Task: estimate the revPBE+D3(BJ) result for CdZn5 (P-6m2).
Answer: DOS within ~0.4 eV of E$_F$ 0.268 states/eV per atom

Q: What does PBEsol give for a neutral Si vacancy (site 3 of 5) in GeSi3 (R3) (24-atom cell, Si-rich)?
A: The formation energy E$_f$ is 3.4 eV.

Task: estimate the PBE result for Ruddlesden-Popper strontium orthotitanate(001) (I4/mmm) (thickness t = 18.8 Å) (remark: doubtful: it includes the strain energy of another functional's geometry).
Answer: E$_{surf}$ 0.6 J/m²

Task: estimate the PBEsol result for Ta$_2$TiC$_3$(100) (C2/m) (thickness t = 19.8 Å).
Answer: average nearest-neighbor distance ⟨d$_{NN}$⟩ 2.155 Å, slab thickness d between the centres of the outermost atoms 17.66 Å and smallest interatomic separation 2.062 Å

Q: What does PBEsol give for magnesium fluoride (MgF$_2$) (Imma)?
A: The calculated widest gap in the density of states around E$_F$ is 6.469 eV and the calculated HOMO-LUMO energy gap ΔE$_{HL}$ is 6.469 eV.
When MgF2 (P42/mnm) is measured, the band gap is 12.4 eV (reflectance).

Q: What does HSE06@PBE give for the (001) surface of CaSeO4 (I41/a) (5.8 Å film)?
A: The EA is 3.3 eV.

Task: estimate the PBE result for Ta$_6$C$_2$N (P312).
Answer: DOS within ~0.4 eV of E$_F$ 0.339 states/eV per atom, Hill-averaged shear modulus G$_H$ 142.4 GPa, Hill Young's modulus E$_H$ 364.2 GPa, highest Γ-point phonon frequency of the simulation cell 676.1 cm-1 and mixing energy relative to Ta$_2$N and Ta$_2$C in the P-31m structure -14.28 meV/atom

Q: What does PBEsol give for LiVF3 (R3c)?
A: The formation enthalpy is -2.6 eV per atom.

Q: What does PBE give for the neutral Hg vacancy in Ba$_2$CuHgS$_4$ (P4/mmm) (32-atom supercell, referenced to the pure elements) (remark: doubtful: it includes the strain energy of another functional's geometry)?
A: The formation energy E$_f$ is 1.2 eV.

Task: estimate the r2SCAN result for O substituting for N (next to 1 Hf, 3 Nb and 2 Ta) in HfTaNb4N6 (Pm) (1 in 12).
Answer: DOS within ~0.4 eV of E$_F$ 0.234 states/eV per atom

Task: estimate the r2SCAN result for a neutral Sr vacancy in rhombohedral Sr2LaRuO6 (R-3, no. 148) (30-atom host supercell, chemical potentials taken from the elemental phases) (remark: not the ground state; doubtful: it includes the strain energy of another functional's geometry).
Answer: formation energy E$_f$ 7.7 eV

Task: estimate the revPBE result for ordered Si$_{0.5}$Ge$_{0.5}$(100) (Pmma) (H-passivated thin film, t = 11.9 Å).
Answer: EA 3.4 eV

Q: What does LDA give for the (11-20) face of yttrium cobaltite (YCoO$_3$) (R-3c) (thickness t = 5.3 Å)?
A: The ionisation energy is 5.2 eV.

Q: What does optB88-vdW give for the (001) surface of rock-salt ZrN (Fm-3m) (4.6 Å film)?
A: The electron work function is 3.1 eV.
Measurements on ZrN (Fm-3m) find a work function of 3.9 eV.

Task: estimate the PBE result for rock-salt indium monotelluride(001) (thickness t = 15.7 Å).
Answer: calculated electronic band gap 0.0 eV
As measured, bulk InTe (I4/mcm) has a band gap of 0.22 eV (polycrystal, optical absorption).

Task: estimate the r2SCAN result for Cd$_4$As$_2$S (P3m1).
Answer: DOS within ~0.2 eV of E$_F$ 0.063 states/eV per atom